Simulation summary

formula	symmetry	functional	volume [Å³ per atom]	experimental value
ScTaC	R$\bar{3}$m	r²SCAN	15.3	-
ZnCrF$_{5}$	C2/c	r²SCAN+U	12.0	-
Ti$_{5}$H	Cmmm	r²SCAN	14.8	-
Cu$_{2}$SnSeS$_{2}$	Cmc2$_{1}$	HSE06	21.4	-
Y$_{4}$Si$_{3}$	I$\bar{4}$3d	r²SCAN	24.3	-
Cu$_{2}$AlBS$_{4}$	I$\bar{4}$	r²SCAN+rVV10	16.0	-
Sc$_{2}$MoO$_{6}$	P321	PBE0	11.6	-
NaCuO	I4/mmm	r²SCAN+U	14.9	volume 15.27 Å³/atom (diffraction)
UNi$_{4}$Al	F$\bar{4}$3m	LDA	12.7	-
Fe$_{3}$Rh	P4/mmm	r²SCAN	12.6	-
delta-Pd$_{2}$Al$_{3}$	-	r²SCAN	15.9	-
ZrOTe	P4/nmm	r²SCAN	20.7	-
CaZnO$_{2}$	Pna2$_{1}$	r²SCAN	14.1	-
CaAgInSe$_{3}$	Cm	r²SCAN+rVV10	29.9	-
TlLaS$_{2}$	R$\bar{3}$m	r²SCAN+rVV10	28.8	-
BiP5	P21	r²SCAN	22.5	-